Calculated properties

DFT-HSE06 predicts that a neutral zirconium-on-titanium antisite defect (ZrTi) in cubic ZrTi3N [Pm-3m] (40-site supercell) has a density of states within about 0.4 eV of the Fermi level of 0.731 states/eV per atom.
SCAN+rVV10 predicts that a tetragonal Mg2Rh3In(110) slab [P4/mmm] (6.6 Å slab) has a density of states within about 0.2 eV of the Fermi level of 0.678 states/eV per atom.
DFT-r2SCAN predicts that a neutral germanium-on-vanadium antisite defect (Ge(V)) (site 2 of 3) in tetragonal V7Ge [I4/mmm] (32-site supercell) has a mean outward shift of the defect site's first shell of neighbours of 0.056 Å and a largest shift of a host atom of 0.133 Å.
DFT-HSE06 predicts that P substituting for Cu in chalcopyrite CuGaTe2 [I-42d] (1 in 8) has a computed widest gap near the Fermi level of 0.738 eV and a computed gap between filled and empty levels of 0.738 eV. As measured, undoped CuGaTe2 (I-42d) has a band gap of 1.24 eV (at about 300 K).
PET-OMAD-S (machine-learned potential) gives a neutral carbon-on-sulfur antisite defect (CS) in hexagonal Hf4C3S [P6_3/mmc] (48-atom host supercell, chemical potentials taken from the elemental phases) a formation energy of 2.8 eV.
optB88-vdW gives substitutional silver on the nickel site (AgNi) in tetragonal RhNi2Al3 [P4/mmm] (1 out of 8) (remark: doubtful: it includes the strain energy of another functional's geometry) a substitution energy of 1.6 eV.
DFT-r2SCAN predicts that a rhombohedral Ag2Cu7(11-20) slab [R-3] (9.1 Å slab) (remark: doubtful: the k-mesh, or the interpolation on it, may be too coarse) has a work function of 4.5 eV.
SCAN0 predicts that trigonal CuRhF6 [P-31c] has a computed widest gap near the Fermi level of 2.900 eV and a largest spin moment on one atom of 1.250 μB.
SCAN+rVV10 gives a neutral palladium-on-rhodium antisite defect (PdRh) in cubic RhPd3 [Pm-3m] (32-site supercell) a density of states within about 0.4 eV of the Fermi level of 1.590 states/eV per atom.
DFT-HSE06 predicts that Na substituting for Ca in CaRuO3 [P6322] (1 in 6) (remark: doubtful: the cells may differ in a second way, such as a distortion that only some of them made, so their differences needn't come from the stated change) has a substitution energy of 3.4 eV.
HLE17 gives an orthorhombic HgZnSSe(110) slab [P222_1] (16.3 Å slab) an ionization potential of 7.1 eV.
DFT-HSE06 gives a tetragonal YRuSb2(101) slab [P4/nmm] (11.8 Å slab) a work function of 4.4 eV.
BEEF-vdW predicts that a cubic MgSc2Zn(110) slab [Fm-3m] (4.8 Å slab) has a surface energy of 1.1 J/m2.
DFT (LDA) gives a neutral Ti vacancy (12-fold site) in Ti5V8 [R-3m] (52-atom cell, Ti-rich) (remark: doubtful: it includes the strain energy of another functional's geometry) a formation energy of 2.5 eV.
DFT-r2SCAN gives a tetragonal UCuPO(100) slab [P4/nmm] (5.6 Å slab) a density of states within about 0.2 eV of the Fermi level of 0.244 states/eV per atom, a spin polarisation near the Fermi level of 40.85 % and a largest spin moment on one atom of 2.117 μB.
B3LYP predicts that substitutional ruthenium on the titanium site (RuTi) in anatase (TiO2) (1 out of 10) (remark: doubtful) has a computed widest gap near the Fermi level of 2.350 eV. When undoped TiO2 (anatase, I41/amd) is measured, the band gap is 3.2 eV (bulk value).
DFT-r2SCAN gives the (110) surface of NaLi2Sb [Fm-3m] (7.2 Å film) an ionization potential of 4.0 eV.
PBEsol+DMFT predicts that LiFeO2 [Cmcm] has a largest lasting moment of a d shell in the paramagnet of 4.704 μB and a largest instantaneous moment of a d shell of 4.730 μB.
DFT (LDA) gives a delafossite ScCuO2(11-20) slab [R-3m] (8.0 Å slab) an electron affinity of 2.3 eV.
rVV10 predicts that a nanosheet of trigonal AlGeTe3 [P-31m] (thickness 1 layer) has an ionization potential of 5.4 eV.
SCAN predicts that substitutional beryllium on the silicon site (BeSi) in tetragonal Ta2Si [I4/mcm] (x_Be = 25%) has a density of states within about 0.4 eV of the Fermi level of 0.478 states/eV per atom.
DFT-HSE06 gives Pb substituting for In (site 2 of 2) in In2Ga4BP7 [Cm] (1 in 4) a computed widest gap near the Fermi level of 0.905 eV and a computed gap between filled and empty levels of 0.000 eV.
DFT-r2SCAN predicts that substitutional platinum on the nickel site (Pt(Ni)) in cubic VNi3Se4 [P-43m] (1 out of 12) (remark: doubtful: it includes the strain energy of another functional's geometry) has a substitution energy of 0.3 eV.
r²SCAN+D3(BJ) predicts that the (100) surface of YB2C [Pbam] (13.4 Å film) has a density of states within about 0.2 eV of the Fermi level of 0.175 states/eV per atom.